[MACE-MPA-0 (machine-learned potential)] monoclinic CGe2OS in Cc (remark: without LO-TO splitting): highest phonon wavenumber at q = 0 (without LO–TO splitting) = 750 1/cm
[HSEsol] cotunnite-type O2Zr: calculated lowest direct bandgap = 4.371 eV; vs measured: O2Zr (monoclinic, P21/c): smallest direct gap = 5.3 eV (electron energy loss spectroscopy)